Ge3Si (space group Pmma, no. 51) by r2SCAN => lowest ω_opt(Γ) (< 0 if imaginary) 75.83 cm^-1
Ca2N2H (space group C2/c, no. 15), on the lattice of Ba2N2H by r2SCAN (remark: without LO-TO splitting) => highest Γ-point phonon frequency 1179 cm^-1
SrMgNI (space group P-3m1) by r2SCAN => crystal density 4.774 g/cm3, mean NN distance 2.627 Å, lattice parameter along the a axis 3.750 Å, unit cell dimension c 14.44 Å, mean distance d_avg of the 3 nearest atoms from the Mg site 2.363 Å
Ba2V3O9 (space group P2_1, no. 4), +1% biaxial strain in the (001) plane by r2SCAN => highest spin moment of any atom 0.769 Bohr magnetons, energy difference ΔE with respect to the unstrained lattice 1.086 meV/atom, mean in-plane stress σ_∥ (positive = tensile) 1.140 GPa
wurtzite GaP (space group P63mc) by PBEsol (remark: without LO-TO splitting) => highest Γ-point phonon frequency 366 cm^-1 [lab value: GaP (zincblende, F-43m): highest zone-centre phonon 365 cm⁻¹ (quoted experimental phonon frequency)]
ZrBiSe (space group Immm) by HSE06 (remark: without LO-TO splitting) => highest Γ-point phonon frequency 228 cm^-1
AsSeBr (space group P3m1, no. 156) by rev-vdW-DF2 => m_e* 0.41 m0
Ti6MoWCo4 (space group I4/mmm, no. 139) by r2SCAN (remark: without LO-TO splitting) => highest Γ-point phonon frequency 325 cm^-1